{"compound": "gallium(III) phosphide", "system": "cell parameters taken from GaAs", "experiment": "unstrained GaP (F-43m): electronic permittivity = 9.11; unstrained GaP (sphalerite, F-43m): refractive index = 3.37", "method": "DFT-PBE", "remark": "doubtful", "average high-frequency dielectric constant": 14.16, "long-wavelength refractive index n_∞ averaged over polarisation directions": 3.763}
{"compound": "Li1 Na1 O6 Ta2", "space_group": "R3", "system": "[1-100] axis strained uniaxially by -1.5%", "method": "DFT-PBEsol", "a-axis lattice constant [Å]": 5.288, "c [Å]": 13.80, "volumetric mass density [g/cm^3]": 7.212, "mean nearest-neighbour distance [Å]": 1.981, "minimum first-shell coordination distance d_min of O [Å]": 1.918, "longest O bond length in the first coordination shell [Å]": 2.269}
{"compound": "Ba2VTeO6", "space_group": "R-3m", "method": "PBE+U", "total magnetic moment per atom [μ_B/atom]": 0.0}
{"compound": "Ge2 Si4 W3", "space_group": "Fmm2", "system": "[010] axis strained uniaxially by -1.2%", "method": "DFT-PBEsol", "cell volume per atom [Å³/atom]": 14}
{"compound": "Br3 Cl3 K2 Te1", "space_group": "R3m", "method": "DFT-PBEsol", "ΔH_f [eV atom⁻¹]": -1.2}
{"compound": "La2ScLuO6", "space_group": "P3m1", "method": "HSEsol", "calculated smallest direct gap [eV]": 5.292}
{"compound": "Al1 C2 Mo3", "space_group": "P6_3/mmc", "method": "PET-OMat-S (machine-learned potential)", "remark": "without LO-TO splitting", "highest Γ-point phonon frequency [cm-1]": 619}
{"compound": "magnesite (MgCO3)", "space_group": "R-3c", "system": "at 5 GPa", "experiment": "MgCO3 (R-3c) at ambient pressure: volume = 9.31 Å³/atom (297 K, diffraction)", "method": "MACE-MPA-0 (machine-learned potential)", "cell volume per atom [Å³/atom]": 9}
{"compound": "Mo1 Se4 W1", "space_group": "P-6m2", "experiment": "Mo0.5W0.5Se2 (monolayer, P63/mmc): optical gap = 1.65 eV (monolayer, 12 K, photoluminescence)", "method": "TASK", "calculated band gap [eV]": 1.1}
{"compound": "Ru", "space_group": "Fm-3m", "experiment": "Ru (hexagonal, P63/mmc): bulk modulus = 321 GPa", "method": "rSCAN", "compression modulus [GPa]": 333}
{"compound": "I1 In1 Mg1 Se2", "space_group": "P2/m", "method": "DFT-PBEsol", "volumetric mass density [g/cm^3]": 4.959, "mean nearest-neighbour distance [Å]": 2.682, "a-axis lattice constant [Å]": 4.514, "lattice parameter b [Å]": 3.926, "c [Å]": 8.167, "cell angle beta (conventional cell) [degrees]": 101.2}
{"compound": "Ag1 F5 Li4", "space_group": "C2/m", "method": "DFT-PBEsol", "conduction-band effective mass [m_e]": 1.04}
{"compound": "wurtzite AlAs", "space_group": "P63mc", "system": "on the lattice of GaAs", "experiment": "unstrained AlAs (zincblende, F-43m): bulk modulus = 74 GPa", "method": "PET-OMAD-S (machine-learned potential)", "compression modulus [GPa]": 72}
{"compound": "Co5 Ga1 Y5", "space_group": "Cmcm", "method": "DFT-PBE", "calculated E_CBM − E_VBM over the mesh k-points only (may exceed the true E_g, taken as 0 if below 0.1 eV) [eV]": 0.00}
{"compound": "rutile tungsten dioxide", "method": "DFT-r2SCAN", "mean density of states in a window of roughly ±0.2 eV centred on E_F [states/eV per atom]": 0.286}
{"compound": "Pb3 Pt4 Si1", "space_group": "Pm", "method": "PET-MAD-S 1.6 (machine-learned potential)", "remark": "doubtful: it relaxed to a cell whose proportions differ from the given one's by over 8%", "polycrystalline shear modulus in the Voigt-Reuss-Hill approximation [GPa]": 23.29, "modulus of elasticity (Hill average) [GPa]": 63.27, "isotropic Poisson ratio (VRH)": 0.358, "longitudinal sound speed in the polycrystalline material [km s⁻¹]": 2.717, "transverse elastic wave velocity in the polycrystal [km s⁻¹]": 1.276, "elastic-constant Debye temperature T_D [K]": 155.6}
{"compound": "Ge3 N8 Zr3", "space_group": "C2", "method": "DFT-PBEsol", "calculated smallest direct gap [eV]": 1.513}
{"compound": "MgCr4S6", "space_group": "R-3", "method": "DFT-PBEsol", "volumetric mass density [g/cm^3]": 4.265, "mean nearest-neighbour distance [Å]": 2.352, "a-axis lattice constant [Å]": 5.877, "c [Å]": 16.58, "mean Cr-site bond distance (CN = 6) [Å]": 2.387}
{"compound": "Cu2 Ga1 In1 Se4", "space_group": "I-4", "system": "under biaxial strain of +1.5% in the (100) plane", "method": "DFT-PBEsol", "ΔE vs. the undeformed cell [meV atom⁻¹]": 2.127, "⟨σ_∥⟩ (tension positive) [GPa]": 1.040}
{"compound": "InCo3BiS2", "space_group": "R-3m", "method": "MACE-MPA-0 (machine-learned potential)", "lowest zone-center optical phonon frequency (negative if imaginary) [cm-1]": 68.31}
{"compound": "Ga1 Ta3", "space_group": "Pm-3n", "method": "PET-OMat-S (machine-learned potential)", "compression modulus [GPa]": 175}
{"compound": "Ga2AlN3", "space_group": "Cm", "system": "-3% biaxial strain in the (100) plane", "method": "DFT-PBE", "cell volume per atom [Å³/atom]": 11}
{"compound": "Br1 C2 I1 Y2", "system": "2D slab", "method": "DFT-PBEsol", "remark": "doubtful: it includes the strain energy of another functional's geometry", "ΔH_f [eV atom⁻¹]": -1.1}
{"compound": "MgCdF4", "space_group": "Cmmm", "system": "+1.5% biaxial strain in the (010) plane", "method": "DFT-PBEsol", "ΔE vs. the undeformed cell [meV atom⁻¹]": 3.754, "⟨σ_∥⟩ (tension positive) [GPa]": 3.386}
{"compound": "AlB3N4", "space_group": "P-6m2", "method": "DFT (LDA)", "calculated band gap [eV]": 2.3}
{"compound": "Co6 Si6 Zr1", "space_group": "P6/mmm", "method": "DFT-PBEsol", "ΔH_f [eV atom⁻¹]": -0.7}
{"compound": "AlCu3", "space_group": "Pmm2", "method": "rSCAN", "remark": "doubtful", "average electron speed at the Fermi level [10⁵ m/s]": 9.664}
{"compound": "In2 Li1 Na1 Se4", "space_group": "C222_1", "method": "PET-OMat-S (machine-learned potential)", "lowest zone-center optical phonon frequency (negative if imaginary) [cm-1]": 19.79}
{"compound": "Au1 Br1 I1 K1", "space_group": "R3m", "system": "at 1.5 GPa", "method": "DFT-HSE06", "calculated band gap [eV]": 0.7}
{"compound": "Ba1 O6 Pb1 Ti2", "space_group": "Amm2", "system": "[001] axis strained uniaxially by +1.6%", "method": "DFT-PBEsol", "cell volume per atom [Å³/atom]": 13}
{"compound": "molybdic oxide", "system": "2D slab, in-plane strain: -1.6%, biaxial", "method": "revPBE", "EA [eV]": 6.7}
{"compound": "rubidium tribromide", "space_group": "I4/mmm", "method": "AM05", "mean density of states in a window of roughly ±0.2 eV centred on E_F [states/eV per atom]": 1.125, "average electron speed at the Fermi level [10⁵ m/s]": 3.171}